At the DFT (PBE) level, LuNi (space group Cmcm, orthorhombic) shows a volume of 18.9 Å³/atom.
According to DFT (r2SCAN), SnRu6Mo12Se24 (space group P-1, triclinic) has a volume of 21.6 Å³/atom.
According to DFT (r2SCAN), PtBe (space group Pm-3m) has a volume of 11.3 Å³/atom.
According to DFT (PBE), Sr2W6P9 (space group P-62m, hexagonal) (ISPIN = 1) has a volume of 18.2 Å³/atom.
According to DFT (r2SCAN), YRe2SiC (space group Cmcm, orthorhombic) has a volume of 15.5 Å³/atom.
At the r2SCAN+rVV10 level, zirconium(I) bromide (space group R-3m, rhombohedral) shows a volume of 25.1 Å³/atom. When it is measured, the volume is 24.86 Å³/atom (diffraction).
According to r2SCAN+rVV10, ε-zinc dihydroxide has a volume of 10.2 Å³/atom. When it is measured, the volume is 10.65 Å³/atom (50 K, diffraction).
According to DFT (r2SCAN), NaC2O2 (space group P21/c, monoclinic) has a volume of 12.1 Å³/atom.
At the DFT (PBE) level, C15 LaOs2 shows a volume of 19.4 Å³/atom. As measured, it has a volume of 19.29 Å³/atom (diffraction).
According to DFT (r2SCAN), LiLa2VO6 (space group R-3, rhombohedral) has a volume of 11.6 Å³/atom.
According to r2SCAN+rVV10, KBaAs (space group F-43m, cubic) has a volume of 38.9 Å³/atom.
At the DFT (r2SCAN) level, SrCN2 (space group I4/mcm) shows a volume of 14.0 Å³/atom. In experiments on SrCN2 (R-3m), the volume is 17.12 Å³/atom (293 K, diffraction).
At the DFT (r2SCAN) level, SrY4Si4 (space group Pmmn, orthorhombic) shows a volume of 25.1 Å³/atom.
According to DFT (r2SCAN), ZrTi4C5 (space group I4/m) has a volume of 10.8 Å³/atom.
According to r2SCAN+rVV10, tetragonal germanium monoarsenide has a volume of 20.1 Å³/atom.
According to DFT (PBE), KLa5In2N2 (space group Pmma) has a volume of 28.2 Å³/atom.
At the DFT (r2SCAN) level, ThCr2Si2-type TlCo2S2 shows a volume of 18.8 Å³/atom. Measurements on TlCo2S2 (I4/mmm) find a volume of 18.13 Å³/atom (diffraction).
According to r2SCAN+U, Bi2MoO6 (space group I-42m, tetragonal) has a volume of 15.6 Å³/atom. Experiment gives Bi2MoO6 (Pca21) a volume of 13.64 Å³/atom (diffraction).
At the DFT (r2SCAN) level, lutetium stannate (space group Fd-3m, cubic) shows a volume of 12.4 Å³/atom.
At the DFT (r2SCAN) level, α-Mg3Bi2 (space group P-3m1) shows a volume of 27.9 Å³/atom.
According to r2SCAN+D4, CuI (space group P4/nmm) has a volume of 26.5 Å³/atom. As measured, CuI (F-43m) has a volume of 29.08 Å³/atom (diffraction).
According to DFT (r2SCAN), LaErAl4 (space group F-43m, cubic) has a volume of 21.1 Å³/atom.
According to DFT (PBEsol), YMgSi4N7 (space group P63, hexagonal) has a volume of 11.2 Å³/atom.
At the DFT (r2SCAN) level, CdGe2O5 (space group P-1, triclinic) shows a volume of 11.2 Å³/atom.